Computed values

According to DFT-r2SCAN, BaLaFe2O5 (barium lanthanum iron oxide) [P4/mmm] (AFM stacking of FM (001) layers) has a net magnetization of 0.0 μB/atom.
At the DFT-r2SCAN level, Ge4Si5C3 [Cm] (at 4 GPa) shows an atomic volume of 18 A^3/atom.
According to SCAN, dimorphite (As4S3) [Pnma] (+1% biaxial strain in the (001) plane) has a directionally averaged hole effective mass (harmonic mean) of 1.816 m₀.
At the DFT-PBEsol level, intermetallic Ba4Mg3Zn [P4/mmm] (biaxial ε_∥ = +2.4%, (001) plane) shows a calculated E_gap of 0.0 eV.
According to MVS, 2H-YCuO2 [P63/mmc] (biaxial ε_∥ = +1.2%, (10-10) plane) has a calculated minimum direct band gap of 2.945 eV.
At the mBJ level, MgAu2SnS4 (magnesium gold tin sulfide) [I-42m] shows a calculated E_gap of 0.4 eV.
According to DFT-HSE06, BiTaO4 (bismuth tantalate) [P2/c] has a calculated minimum direct band gap of 3.918 eV and a directionally averaged hole effective mass (harmonic mean) of 0.802 m₀. When BiTaO4 (P-1) is measured, the band gap is 3.06 eV (powder, UV-vis diffuse reflectance).
At the MACE-MPA-0 (machine-learned potential) level, intermetallic MoRhCoCu [F-43m] (remark: not the ground state) shows a lowest zone-center optical phonon frequency (negative if imaginary) of 158.5 cm^-1.